Simulation summary

Formula, Space group, System, Theory, Remark, Result, experiment
RuP, Pnma, -, GGA-PBE, -, bulk modulus K 202 GPa, -
HfNi3H4, P63mc, -, r²SCAN, -, theoretical density 9.35 g/cm^3; formation energy with respect to competing phases 45 meV/atom; atomization energy per atom 3.94 eV/atom; N(EF) 0.12 per eV per atom, -
KN3, C2/m, -, r²SCAN, -, magnetic moment per atom 0.0 μB/atom, -
Eu2Ca2Sb2O, "I4/mmm, No. 139", -, GGA-PBE, -, enthalpy of formation -1.6 eV/atom, -
Zn3FeInO6 (zinc iron indium oxide), "R3m, No. 160", -, r2SCAN+U, -, enthalpy of formation -1.8 eV/atom, -
NdCd, Pm-3m, -, r²SCAN, 4f moments left out, magnetic moment per atom 0.3 μB/atom, -
TlTaSe3 (thallium tantalum selenide), "P63mc, No. 186", -, GGA-PBE, -, calculated Eg 0.0 eV, -
La2NiRhO6 (lanthanum nickel rhodium oxide), "P21/c, No. 14", -, r2SCAN+U, -, magnetic moment per atom 0.0 μB/atom, -
cotunnite-type PbBr2, "Pnma, No. 62", -, r2SCAN+rVV10, -, magnetic moment per atom 0.0 μB/atom, -
La2Ir3Si2 (lanthanum iridium silicide), "Amm2, No. 38", -, GGA-PBE, -, rigidity modulus 42.8 GPa, -
AgMn2AsSe, "Cm, No. 8", -, r2SCAN+rVV10, -, V/N 22 Å³/atom, -
B4H4S6, "P1, No. 1", -, r2SCAN+D4, -, calculated smallest direct gap 2.87 eV, -
RbCu2VSe4 (rubidium copper vanadium selenide), "Ama2, No. 40", -, GGA-PBE, -, V/N 27 Å³/atom, -
BaF2, P4/nmm, -, PBE0, -, V/N 18 Å³/atom, BaF2 (Fm-3m): volume = 19.86 Å³/atom (diffraction)
KI3 (potassium iodide), "I-4m2, No. 119", -, GGA-PBE, -, enthalpy of formation -0.8 eV/atom, KI3 (phase not stated): formation enthalpy = -78.4 kcal/mol (298 K)
Be2PI, "Pmmn, No. 59", -, r2SCAN+rVV10, -, magnetic moment per atom 0.0 μB/atom, -
Cs2K2AuSb (cesium potassium gold antimonide), "P-6m2, No. 187", -, HSE, -, calculated smallest direct gap 1.23 eV, -
NaIrF6, R-3, -, r²SCAN, the magnetic order is undecided, maximum on-site magnetic moment 0.91 Bohr magnetons; magnetisation μ0M 0.20 T; energy of the lowest non-ferromagnetic order relative to the ferromagnetic state 0.0 meV per magnetic atom, -
NaSbTeSe, "P212121, No. 19", -, r2SCAN+rVV10, -, enthalpy of formation -0.6 eV/atom, -
CsIF6, "Fm-3m, No. 225", -, HSE, -, calculated Eg 5.5 eV, -
CaIr2P2 (calcium iridium phosphide), "P3121, No. 152", -, r²SCAN, -, enthalpy of formation -1.0 eV/atom, -
BaCrReO6, P312, -, r2SCAN+U, -, theoretical density 5.94 g/cm^3, -
EuScO3 (europium scandium oxide), "R-3, No. 148", -, r²SCAN, -, magnetic moment per atom 1.2 μB/atom, -
CsNaCdTe2 (cesium sodium cadmium telluride), "Cccm, No. 66", -, r2SCANh, -, calculated Eg 2.7 eV, -
Hf5CuSb2, I4/mcm, -, r²SCAN, -, enthalpy of formation -0.4 eV/atom, -
perovskite WLaN3, -, -, GGA-PBE, -, theoretical density 9.25 g/cm^3; formation energy with respect to competing phases -114 meV/atom; atomization energy per atom 6.70 eV/atom, -
TiV2BeGe (titanium vanadium beryllium germanide), "I4/mmm, No. 139", -, r²SCAN, -, magnetic moment per atom 0.0 μB/atom, -
intermetallic Pd4CuHg2Sn, "Cmmm, No. 65", -, r²SCAN, -, magnetic moment per atom 0.0 μB/atom, -
K2Al2Sb2O7, P-3m1, -, r2SCAN+rVV10, -, bulk modulus K 54 GPa, -
NaVMoCl6 (sodium vanadium molybdenum chloride), "P312, No. 149", -, r2SCAN+U+rVV10, -, V/N 24 Å³/atom, -
ReF4 (rhenium fluoride), "C2/m, No. 12", spin-unpolarized, r²SCAN, -, V/N 16 Å³/atom, -
KNa2Bi, Fm-3m, -, HSEsol, -, enthalpy of formation -0.5 eV/atom, -